{"formula": "LaMnSi", "sg": "P4/nmm, no. 129", "xc": "PBEsol+SOC", "magnetization M [Bohr magnetons per atom]": 0.6, "expt.": "saturation moment per atom 0.08 μB (PbFCl type)"}
{"formula": "SrPbCu2O2Se2", "sg": "P3m1, no. 156", "xc": "r2SCAN+rVV10", "D_calc [g/cc]": 6.540, "average nearest-neighbour interatomic distance [Å]": 2.149, "unit-cell parameter a [Å]": 3.899, "unit-cell parameter c [Å]": 11.80, "avg. NN distance at the Se site (3 neighbors) [Å]": 2.379}
{"formula": "NbZrTa2Si2", "sg": "Fmm2", "xc": "DFT-HSE06", "near-Fermi-level density of states (DOS, window half-width ≈ 0.2 eV) [states/eV per atom]": 0.486}
{"formula": "Nb8Ag", "sg": "I4/mmm, no. 139", "case": "-1% equibiaxial strain in (001)", "xc": "PET-OMat-S (machine-learned potential)", "remark": "without LO-TO splitting", "maximum zone-center phonon frequency (no LO-TO splitting) [cm^-1]": 215}
{"formula": "sulfur (S)", "sg": "P3221, no. 154", "case": "+0.75% strain applied along the [0001] axis", "xc": "HSE06+D3", "mean atomic volume [A^3/atom]": 27, "expt.": "unstrained S (Fddd): volume 25.76 Å³/atom (298 K, diffraction)"}
{"formula": "MgYCu2Ga2", "sg": "P-3m1, no. 164", "xc": "DFT-r2SCAN", "ab-plane electron-phonon resistivity at room temperature [micro-ohm cm]": 14.07, "ρ_c (phonon-limited, 300 K) [micro-ohm cm]": 26.45, "dimensionless electron–phonon coupling λ_el-ph": 0.476, "mean free path of electrons at room temperature [nm]": 6.974}
{"formula": "Sc7GaN8", "sg": "I4/mmm, no. 139", "xc": "SevenNet-l3i5+D3(BJ) (machine-learned potential)", "formation enthalpy [eV per atom]": -1.9}
{"formula": "ScZn2Si", "sg": "P4/mmm, no. 123", "xc": "TPSS", "near-Fermi-level density of states (DOS, window half-width ≈ 0.2 eV) [states/eV per atom]": 0.265, "average electron speed at the Fermi level [10⁵ m/s]": 8.471}
{"formula": "Cu3As", "sg": "Pm-3m", "xc": "AM05", "mean atomic volume [A^3/atom]": 23, "expt.": "Cu3As (P-3c1): volume 13.48 Å³/atom (diffraction)"}
{"formula": "GeSnS2", "sg": "Amm2, no. 38", "xc": "DFT (LDA)", "formation enthalpy [eV per atom]": -0.4}
{"formula": "RbGaGeBr5Cl", "sg": "P1, no. 1", "xc": "MACE-MPA-0 (machine-learned potential)", "remark": "doubtful: the cell and its end members may not have kept one structure", "E_mix (ref. RbGaGeBr6 and RbGaGeCl6, both P312) [meV/atom]": -2.102}
{"formula": "PbTe", "sg": "P63/mmc", "case": "+2.4% biaxial strain in the (11-20) plane", "xc": "DFT (LDA)", "total energy per atom referenced to zero strain [meV/atom]": 6.998, "mean in-plane stress σ_∥ (positive = tensile) [GPa]": 1.599}
{"formula": "NiB4", "sg": "R-3m", "xc": "DFT-r2SCAN", "formation enthalpy [eV per atom]": 0.0}
{"formula": "Sc2MnCo2Sn", "sg": "P-3m1, no. 164", "xc": "MACE-MPA-0 (machine-learned potential)", "mean atomic volume [A^3/atom]": 16}
{"formula": "SnSiGe2", "sg": "R3m", "case": "+1.5% biaxial strain in the (0001) plane", "xc": "GAM", "calculated band gap [eV]": 0.0}
{"formula": "WMo2O8", "sg": "P-3m1, no. 164", "xc": "DFT-PBEsol", "remark": "doubtful: it includes the strain energy of another functional's geometry", "formation enthalpy [eV per atom]": -2.0}
{"formula": "K2AgRhH6", "sg": "P-3m1, no. 164", "case": "at the lattice parameters of Rb2AgRhH6", "xc": "DFT-HSE06", "softest optical mode frequency at q = 0 (negative if unstable) [cm^-1]": -28.97}
{"formula": "Pd2Cu2Sn", "sg": "I4mm, no. 107", "case": "at the lattice parameters of Au2Cu2Sn", "xc": "DFT-HSE06", "near-Fermi-level density of states (DOS, window half-width ≈ 0.2 eV) [states/eV per atom]": 0.286}
{"formula": "AuCu", "sg": "I41/amd", "xc": "DFT-r2SCAN", "near-Fermi-level density of states (DOS, window half-width ≈ 0.2 eV) [states/eV per atom]": 0.271, "average electron speed at the Fermi level [10⁵ m/s]": 11.80, "unscreened plasma energy averaged over polarisation directions [eV]": 8.218, "Drude plasma frequency for light polarized in the basal plane [eV]": 7.893, "Drude plasma energy ħω_p along the c axis [eV]": 8.831, "direction-averaged ρλ [10⁻¹⁶ Ω m²]": 8.627}
{"formula": "Al5N4Sb", "sg": "I-4m2, no. 119", "xc": "PET-OMat-S (machine-learned potential)", "remark": "without LO-TO splitting", "maximum zone-center phonon frequency (no LO-TO splitting) [cm^-1]": 795}
{"formula": "Rb2NbSeBrCl4", "sg": "I4mm, no. 107", "xc": "DFT-r2SCAN", "formation enthalpy [eV per atom]": -1.8}
{"formula": "Mn3Si", "sg": "Fm-3m", "xc": "HISS", "remark": "doubtful", "mean atomic volume [A^3/atom]": 16, "expt.": "volume 11.71 Å³/atom (diffraction)"}
{"formula": "barium zirconium selenide (BaZrSe3)", "sg": "Pm-3m, no. 221", "xc": "DFT-r2SCAN", "D_calc [g/cc]": 5.312, "average nearest-neighbour interatomic distance [Å]": 2.848, "unit-cell parameter a [Å]": 5.260, "avg. NN distance at the Se site (2 neighbors) [Å]": 2.630}
{"formula": "LiInMn2Sn2", "sg": "Imma, no. 74", "xc": "DFT-r2SCAN", "remark": "doubtful", "spin polarization ratio near the Fermi energy [%]": -13.16}
{"formula": "Be3ZnSe4", "sg": "P-43m, no. 215", "case": "external pressure of 7.5 GPa", "xc": "DFT-HSE06", "mean atomic volume [A^3/atom]": 17}
{"formula": "YScV2O8", "sg": "I-4, no. 82", "xc": "DFT-r2SCAN", "one-third of the trace of the high-frequency dielectric tensor": 5.059, "static refractive index n(0) averaged over directions": 2.249, "optical birefringence (extraordinary minus ordinary)": -0.127}
{"formula": "Na4AuBr3", "sg": "Cmmm, no. 65", "xc": "DFT-PBEsol", "softest optical mode frequency at q = 0 (negative if unstable) [cm^-1]": 33.48, "one-third of the trace of the high-frequency dielectric tensor": 3.627, "static refractive index n(0) averaged over directions": 1.905}
{"formula": "MoSi", "sg": "Pm-3m, no. 221", "xc": "PBEsol+DMFT", "maximum dynamically screened moment of a d shell in the paramagnetic state [μB]": 0.219, "largest equal-time local magnetic moment of any d shell [μB]": 1.756, "m*/m_band": 1.166}
{"formula": "LaPbSbO6", "sg": "P312, no. 149", "case": "ε_biax = +2% in the (11-20) plane, all other strains zero", "xc": "DFT-PBEsol", "static dielectric constant κ": 18}
{"formula": "In2GaAl3As6", "sg": "P31m, no. 157", "xc": "DFT-PBEsol", "softest optical mode frequency at q = 0 (negative if unstable) [cm^-1]": 53.55}
{"formula": "AlLa2", "sg": "C2/c, no. 15", "xc": "SevenNet-l3i5 (machine-learned potential)", "remark": "doubtful: it relaxed to a cell whose proportions differ from the given one's by over 8%", "softest optical mode frequency at q = 0 (negative if unstable) [cm^-1]": 17.72}
{"formula": "Ta2RhCo", "sg": "P4/mmm, no. 123", "xc": "SOGGA11", "formation enthalpy [eV per atom]": -0.3}